Simulation summary

triclinic SbS8Cl3 (space group P-1) | HSE06 hybrid DFT | computed band gap: 3.5 eV
rhombohedral Ga2InMg4 (space group R-3m) | r2SCAN meta-GGA | computed band gap: 0.0 eV
Cs3Bi2Cl9 (space group P-3m1) | HSE06 hybrid DFT | computed band gap: 3.8 eV [experiment: Cs3Bi2Cl9 (Pnma): optical gap = 3.28 eV (spectroscopic ellipsometry)]
MgHgZn2Se4 (space group I-42m) | GW (G0W0 from r2SCAN) | computed band gap: 2.3 eV